* pre-perovskite TiPbO3, -1% biaxial strain in the (110) plane: PBEsol mean electron mass 1.05 m_e
* rock-salt VN (space group Fm-3m): PBEsol (remark: doubtful) elastic constant C11 694.7 GPa; vs observed: VN (Fm-3m): C11 533 GPa (film, line-focus acoustic microscopy)